Computed values

r2SCAN meta-GGA gives the (100) facet of monoclinic VO₂ (space group C2, no. 5) a workfunction of 5.22 eV. In the lab, VO2 (P21/c) shows a work function of 4.81 eV.
r2SCAN meta-GGA predicts that the (314̄0) facet of hexagonal Mo₃RbS₃ (space group P6₃/m, no. 176) has a surface formation energy of 0.26 J m⁻².
r2SCAN meta-GGA predicts that orthorhombic In₂PbK₂O₆ (space group Cmcm, no. 63) has a net magnetization of 0.00 μB/atom.
r2SCAN+rVV10 gives monoclinic Cu₃SrAs₂ (space group C2/m, no. 12) a compression modulus of 74 GPa.
r2SCAN+rVV10 gives hexagonal Zr₃InN₂ (space group P6₃/mmc, no. 194) an elongation of the Wulff polyhedron of 1.15, an equilibrium crystal shape (ECS) flatness of 1, a fraction of the Wulff shape covered by the predominant {hkl} family of 48 %, an area-averaged γ of the equilibrium crystal shape (ECS) of 1.926 J m⁻², a formation energy of a 5 nm nanoparticle of -1.264 eV atom⁻¹ and a sphericity of the Wulff shape of 0.94.
r2SCAN meta-GGA gives La3Rh4P4 (space group Immm) a net magnetization of 0.00 μB/atom.
r2SCAN meta-GGA predicts that the (101) facet of orthorhombic Mn₂C (space group Pnnm, no. 58) has a r2SCAN-calculated hydrogen adsorption energy ΔE_H of -0.37 eV, a r2SCAN-calculated nitrogen adsorption energy ΔE_N of -0.46 eV and a r2SCAN adsorption energy of H relative to that of N of 0.092 eV.
DD-r2SCANH with r2SCAN's spin-orbit coupling predicts that Ac2O3 (space group Ia-3) has a calculated bandgap of 4.85 eV.
r2SCAN meta-GGA gives the (001) facet of tetragonal VTa₄Ge₃ (space group I4/mcm, no. 140) a surface formation energy of 2.05 J m⁻².
DD-RSH-CAM with spin-orbit coupling gives tetragonal ZnCdMg₂S₄ (space group I4̄2m, no. 121) a calculated DD-RSH-CAM minimum direct gap minus fundamental gap of 0.00 eV.
r2SCAN meta-GGA gives orthorhombic CdBa₂As₂ (space group Cmc2₁, no. 36) a calculated bandgap of 0.77 eV.
LAK predicts that zinc-blende AlP has a calculated E_g,dir − E_g (LAK) of 2.06 eV.
r2SCAN+rVV10 gives orthorhombic PdBa₃Sb₂ (space group Pnma, no. 62) a net magnetization of 0.00 μB/atom.
r2SCAN meta-GGA gives the (116) facet of tetragonal PtNd₂O₄ (space group I4/mmm, no. 139) (remark: perhaps lowered by a distortion) a surface formation energy of 1.14 J m⁻².
r2SCAN+rVV10 predicts that orthorhombic Zr₃Y₂Ge₄ (space group Pnma, no. 62) has a formation enthalpy of -1.00 eV atom⁻¹.
HSE06 hybrid DFT predicts that ZrCuSiAs-type ZnLaAsO has a calculated bandgap of 1.35 eV. Experiment gives it a band gap of 1.5 eV (tetragonal ZrCuSiAs-type, quoted from earlier work).